compound & space group & system & method & remark & result & experiment \\
\hline
TiO2 & Pnma & - & Buckingham (force field) & - & cell volume per atom 17.1 Å3/atom & TiO2 (P42/mnm): volume = 10.41 Å³/atom (diffraction) \\
rutile VO$_{2}$ (001) surface & #136 & 5.7 Å thick & PET-OMat-S (machine-learned potential) & - & E$_{surf}$ 1.23 J/m^2 & - \\
YAlO3 & Imma & Zr substituting for Y, 1 in 8 & PBEsol & - & lattice parameter a 5.217 Å; unit-cell edge length b 7.375 Å; lattice parameter c 5.236 Å; average nearest-neighbor distance at the 5-coordinate dopant site 2.225 Å; volumetric strain based on volume per atom -0.267 % & - \\
TaV2Mn3Sn2 & Amm2 & - & PBEsol & - & formation energy 0.03 eV/atom & - \\
Cd3SSeTe & Cm & (010) surface, 4.3 Å film & PBEsol & - & E$_{vac}$ − E$_{CBM}$ 3.66 eV & - \\
Ta$_{3}$Te$_{5}$S & - & two-dimensional structure & PBE & doubtful & work function Φ 4.39 eV & - \\
zinc-blende AlP & F-43m & neutral Al vacancy, 54-atom cell & r2SCAN & doubtful: the moment doesn't fit the electron count, so bands are partly filled on this k-mesh & calculated max. energy gap near E$_{F}$ 1.277 eV; calculated electronic gap between occupied and empty levels 0.000 eV & undoped AlP (F-43m): band gap = 2.45 eV (300 K, indirect absorption edge) \\
orthorhombic In$_{3}$PAsSb (010) surface & #44 & 6.6 Å thick & HSE06 & - & calculated direct gap E$_{g}$,dir 1.260 eV & - \\